First-principles data

LAK gives beta-triniobium octabromide a lattice constant a of 7.225 Å and a lattice constant c of 40.129 Å. In experiments on it, a = 7.08, c = 38.975 Å (diffraction).
optB88-vdW predicts that calcium metagermanate perovskite (Pnma, #62) has a volume of 10.7 Å³ per atom. Measurements on CaGeO3 (Pnma) find a volume of 10.32 Å³/atom (diffraction).